Calculated properties

compound, symmetry, case, method, remark, result, experimental value
Al1 Ga3 S1 Se3, P3m1, -, rMGGAC, -, onset of strong absorption (10 per μm) 3.582 eV; reflectance at 589 nm 19.95 %; refractive index at 589 nm 2.615; extinction coefficient at 589 nm 0.000; refractive index at 193 nm 2.477; extinction coefficient at 193 nm 2.332, -
Mn1 Ni2 Ta1, I4/mmm, -, DFT-PBEsol, -, orbital moment of the most magnetic element -0.007 μB, -
Mo1 O6 W1, -, "two-dimensional crystal, biaxial in-plane strain ε = +1.6%", TASK, doubtful, electron affinity 6.40 eV, -
LiLuS2, R-3m, -4.5% biaxial strain in the (0001) plane, TM, -, mean electron mass 0.38 m_e, -
Mg3TiRh4, P4/mmm, +3.6% uniaxial strain along [001], r2SCAN-L, doubtful, energy relative to the unstrained cell 6.329 meV/atom, -
Co6 Ge5 Ti1, Cmmm, -, DFT-PBEsol, -, volume 11.9 Å³/atom, -
Fe6 Ir1 Si1, R-3m, -, r2SCAN+rVV10, -, density of states within about 0.2 eV of the Fermi level 0.633 states/eV per atom; spin polarisation near the Fermi level -37.43 %; largest spin moment on one atom 2.883 μB, -
Pt5 S1, C2/m, -, WC, -, density of states within about 0.2 eV of the Fermi level 0.849 states/eV per atom, -
B1 Ba2 Br1 O3, P321, -, MACE-MPA-0 (machine-learned potential), -, energy of formation -2.76 eV/atom, -
Co2 V1, Immm, in the unit cell of VPt2, DFT-PBEsol, doubtful, Poisson's ratio (Hill average) 0.167; longitudinal speed of sound in a polycrystal 3.828 km/s; transverse speed of sound in a polycrystal 2.421 km/s; elastic Debye temperature 327.7 K, -
Fe7Co, I4/mmm, -, DFT-PBEsol, -, net moment 2.23 μB/atom, -
Al2 Ga2 N1 Sb3, C2, -, MACE-MPA-0 (machine-learned potential), -, shear modulus (Hill average) 26.24 GPa; Young's modulus (Hill average) 69.46 GPa; Poisson's ratio (Hill average) 0.323; longitudinal speed of sound in a polycrystal 4.471 km/s; transverse speed of sound in a polycrystal 2.285 km/s; elastic Debye temperature 265.5 K, -
Au1 Co1 Cu1 Ni2, P4mm, -, DFT-PBEsol, -, lattice constant a 2.649 Å; lattice constant c 17.07 Å; density 12.11 g/cm³; mean distance to the nearest neighbour 2.483 Å; shortest distance from Au to its first shell of neighbours 2.649 Å; longest distance from Au to its first shell of neighbours 2.713 Å, -
Pt3 S5 Se1, R3, -, PET-OMAD-S (machine-learned potential), doubtful: it includes the strain energy of another functional's geometry, energy of formation -0.42 eV/atom, -
Bi1 Mg2 P2 Pb2 Sb1 Sr2, Cm, in the unit cell of Sr2Ca2Mg2P2BiSb, DFT-PBEsol, -, calculated band gap 0.35 eV, -
Hf3Cr2In3, Immm, spins alternating (010) planes, hybrid DFT (HSE06), -, density of states within about 0.4 eV of the Fermi level 0.372 states/eV per atom; largest spin moment on one atom 3.804 μB, -
Bi1 Pb1 Te3, P2_1/m, -, SCAN, doubtful: it includes the strain energy of another functional's geometry, energy of formation -0.18 eV/atom, -
IrPtNi3Al5, P4mm, -, BLYP, doubtful: it includes the strain energy of another functional's geometry, energy of formation -0.77 eV/atom, -
CaTiF6, Fm-3m, -1% biaxial strain in the (001) plane, HSE06+BSE, -, binding energy of the lowest direct exciton 3.752 eV; energy of the lowest bright exciton 4.578 eV; refractive index at 589 nm with excitons 1.564, -
VSnS2Se2, Pm, "+4.5% biaxial strain in the (100) plane, other dimensions held", r2SCAN+rVV10, -, calculated band gap 0.00 eV, -
Ir1 Ti1, P4/mmm, +5.4% shear deformation between [001] and [100], r2SCAN+rVV10, -, density of states within about 0.2 eV of the Fermi level 0.858 states/eV per atom; mean Fermi velocity 4.586 10⁵ m/s; energy relative to the unstrained cell 11.06 meV/atom; shear stress 4.448 GPa, -
silver aluminum sulfide, R3m, -, DFT-PBEsol, -, onset of strong absorption (10 per μm) 2.795 eV; reflectance at 589 nm 27.78 %; refractive index at 589 nm 3.226; extinction coefficient at 589 nm 0.092; refractive index at 193 nm 2.469; extinction coefficient at 193 nm 2.008, "AgAlS2 (chalcopyrite, I-42d): refractive index 2.3"
delafossite GaCuO2, R-3m, -, HISS+SOC, -, calculated smallest direct gap 4.822 eV, "GaCuO2 (Pna21): band gap 1.47 eV (powder, diffuse reflectance absorption edge)"
I1 In1 O6 Pb1, P312, -, r2SCAN+rVV10, -, energy of formation -1.18 eV/atom, -